DFT results

formula & symmetry & system & measured & theory & remark & result \\
\hline
Ti2NbMo5 & I4/mmm & - & - & r2SCAN & - & cell parameter a 6.334 Å; lattice parameter c 6.324 Å \\
tetragonal HfNb$_{2}$VC$_{4}$ & I4/mmm, No. 139 & - & - & r2SCAN & - & cell parameter a 4.465 Å; lattice parameter c 8.855 Å \\
tetragonal Cd$_{2}$SnSiAs$_{4}$ & I$\bar{4}$2m, No. 121 & - & - & r2SCAN & - & cell parameter a 5.830 Å; lattice parameter c 12.28 Å \\
BaPd$_{2}$Sb$_{2}$ & - & thin (100)-oriented layer, thickness ≈ 7 Å & - & PBEsol & - & cell parameter a 4.712 Å; cell parameter along the b axis 10.67 Å; ⟨d$_{NN}$⟩ 2.788 Å; thickness d from the bottommost to the topmost atom 5.010 Å \\
tetragonal W$_{2}$Ru$_{5}$Ir & I4/mmm, No. 139 & copper replacing iridium (CuIr), 1 of 4 replaced & - & r2SCAN & - & cell parameter a 5.435 Å; lattice parameter c 7.620 Å; average distance from the dopant site to its 12 nearest neighbors 2.703 Å; per-atom volume change ΔV/V$_{0}$ -0.473 % \\
Ga2Al5P4As3 & P1 & - & - & PBEsol & - & cell parameter a 3.927 Å; cell parameter along the b axis 8.769 Å; lattice parameter c 9.608 Å \\
monoclinic W$_{3}$MoGe$_{2}$Si$_{6}$ & C2/m, No. 12 & gallium replacing silicon (GaSi) (next to 3 Mo, 5 Si and 2 W), 1 of 18 replaced & - & r2SCAN & - & cell parameter a 8.565 Å; cell parameter along the b axis 3.236 Å; lattice parameter c 12.56 Å; average distance from the dopant site to its 10 nearest neighbors 2.653 Å; per-atom volume change ΔV/V$_{0}$ 0.466 % \\
orthorhombic Bi$_{3}$AsS$_{6}$ & Cmc2$_{1}$, No. 36 & antimony replacing bismuth (SbBi) (site 1 of 2), 8.33% Sb doping & - & HSE06 & doubtful: the cells may differ in a second way, such as a distortion that only some of them made, so their differences needn't come from the stated change & cell parameter a 10.90 Å; cell parameter along the b axis 13.94 Å; lattice parameter c 7.080 Å; average distance from the dopant site to its 7 nearest neighbors 3.100 Å; per-atom volume change ΔV/V$_{0}$ 1.835 % \\
tetragonal Zr$_{3}$Te & P4/mmm, No. 123 & sulfur replacing tellurium (STe), 1 of 8 replaced & - & r2SCAN & - & cell parameter a 3.717 Å; lattice parameter c 6.435 Å; average distance from the dopant site to its 10 nearest neighbors 3.026 Å; per-atom volume change ΔV/V$_{0}$ -1.439 % \\
YTl2InBr6 & R3 & Pb substituting for In, 1 in 4 & - & r2SCAN & - & cell parameter a 8.234 Å; lattice parameter c 18.98 Å; average distance from the dopant site to its 6 nearest neighbors 3.372 Å; per-atom volume change ΔV/V$_{0}$ -3.680 % \\
tetragonal V$_{5}$Sb$_{4}$ & I4/m, No. 87 & tungsten replacing vanadium (W$_\text{V}$) (12-fold site), 1 of 15 replaced & - & r2SCAN & - & cell parameter a 9.851 Å; lattice parameter c 3.461 Å; average distance from the dopant site to its 12 nearest neighbors 2.800 Å; per-atom volume change ΔV/V$_{0}$ 0.400 % \\
cubic ZrAu$_{2}$Ga & Fm$\bar{3}$m, No. 225 & - & - & r2SCAN & - & cell parameter a 6.620 Å; mass per unit volume 12.71 g/cm3; ⟨d$_{NN}$⟩ 2.866 Å; shortest interatomic distance d$_{min}$ 2.866 Å \\
orthorhombic Nb$_{6}$WIr & Amm2, No. 38 & tin replacing niobium (SnNb) (site 1 of 4), 1 of 24 replaced & - & r2SCAN & - & cell parameter a 4.592 Å; cell parameter along the b axis 6.485 Å; lattice parameter c 9.228 Å; average distance from the dopant site to its 8 nearest neighbors 2.873 Å; per-atom volume change ΔV/V$_{0}$ 0.648 % \\
alpha-PbO2-type CaCl$_{2}$ & - & - & a = 6.268, b = 7.619, c = 6.923 Å (cell quoted from ICSD 56769, on the paper's own axes) & r2SCAN & - & cell parameter a 6.289 Å; cell parameter along the b axis 7.654 Å; lattice parameter c 6.924 Å \\
trigonal Hf$_{3}$TiBi$_{2}$P$_{2}$ & P3m1, No. 156 & - & - & r2SCAN & - & cell parameter a 3.798 Å; lattice parameter c 13.22 Å \\
tetragonal Ba$_{2}$MgAl$_{7}$ & P$\bar{4}$m2, No. 115 & silver replacing magnesium (AgMg), 1 of 4 replaced & - & r2SCAN & - & cell parameter a 4.578 Å; lattice parameter c 11.53 Å; average distance from the dopant site to its 4 nearest neighbors 2.663 Å; per-atom volume change ΔV/V$_{0}$ -0.814 % \\
rhombohedral Al$_{5}$As$_{2}$Sb$_{3}$ & R3m, No. 160 & - & - & HSE06 & - & cell parameter a 4.227 Å; lattice parameter c 51.80 Å; mass per unit volume 4.041 g/cm3; ⟨d$_{NN}$⟩ 2.553 Å; shortest interatomic distance d$_{min}$ 2.467 Å \\
Cu2GeSe3 & Cmc21 & - & Cu2GeSe3 (tetragonal): density = 5.63 g/cm³ (300 K) & r2SCAN & - & cell parameter a 11.73 Å; cell parameter along the b axis 6.790 Å; lattice parameter c 6.499 Å; mass per unit volume 5.603 g/cm3; ⟨d$_{NN}$⟩ 2.383 Å; Se–neighbour distance averaged over the 4 closest atoms 2.412 Å \\
monoclinic Nb$_{2}$O$_{3}$ & C2/c, No. 15 & tantalum replacing niobium (TaNb), 12.5% Ta doping & - & r2SCAN & - & cell parameter a 9.342 Å; cell parameter along the b axis 5.235 Å; lattice parameter c 5.178 Å; average distance from the dopant site to its 6 nearest neighbors 2.121 Å; per-atom volume change ΔV/V$_{0}$ -0.008 % \\
orthorhombic SrAl$_{2}$S$_{4}$ & Cccm, No. 66 & tin replacing aluminum (SnAl), 1 of 12 replaced & - & r2SCAN & - & cell parameter a 6.028 Å; cell parameter along the b axis 10.57 Å; lattice parameter c 10.59 Å; average distance from the dopant site to its 4 nearest neighbors 2.544 Å; per-atom volume change ΔV/V$_{0}$ 1.722 % \\
rhombohedral Pt$_{2}$CuIn$_{4}$ & R$\bar{3}$m, No. 166 & - & - & r2SCAN & - & cell parameter a 4.312 Å; lattice parameter c 27.12 Å \\
tetragonal BaCaFe$_{2}$O$_{6}$ & P4/mmm, No. 123 & - & - & r2SCAN & - & cell parameter a 3.855 Å; lattice parameter c 7.668 Å \\
Ca$_{2}$PtAs$_{2}$ & - & thin (001)-oriented layer, slab thickness of about 10 Å, surface indexed in the ordered cell & - & PBEsol & - & cell parameter a 4.327 Å; cell parameter along the b axis 10.55 Å; ⟨d$_{NN}$⟩ 2.696 Å; thickness d from the bottommost to the topmost atom 7.796 Å \\
orthorhombic GeO$_{2}$ & Ima2, No. 46 & bismuth replacing germanium (BiGe), 1 of 12 replaced & - & HSE06 & - & cell parameter a 10.86 Å; cell parameter along the b axis 8.587 Å; lattice parameter c 5.223 Å; average distance from the dopant site to its 4 nearest neighbors 2.082 Å; per-atom volume change ΔV/V$_{0}$ 2.420 % \\